DFT results

| compound | symmetry | system | observed | theory | volume [Å³/atom] |
|---|---|---|---|---|---|
| Pt<sub>3</sub>Ni<sub>3</sub>Al<sub>2</sub> | No. 47 | under biaxial strain of +2.4% in the (001) plane | - | DFT-PBE | 13.5 |
| hcp Pd | P63/mmc | started as hcp | Pd (Fm-3m): volume 14.71 Å³/atom (diffraction) | DFT-PBEsol | 14.7 |
| ZnCdW2O8 | P2 | -0.8% uniaxial strain along [100] | - | SevenNet-l3i5 (machine-learned potential) | 12.4 |
| α-quartz GeO2 | P3221 | +2.4% biaxial strain in the (0001) plane | unstrained GeO2 (P3121): volume 13.54 Å³/atom (298 K, diffraction) | PET-OMat-S (machine-learned potential) | 14.9 |
| Na<sub>3</sub>Cd<sub>2</sub> | No. 123 | at p = 2 GPa | - | MACE-MPA-0 (machine-learned potential) | 25.6 |
| low-temperature phase MnBi | No. 194 | - | volume 24.50 Å³/atom (diffraction) | DFT (r2SCAN) | 24.3 |
| HfV<sub>5</sub>N<sub>6</sub> | No. 187 | - | - | DFT (r2SCAN) | 9.0 |
| HfNbCN | No. 10 | - | - | r²SCAN+D3(BJ) | 11.4 |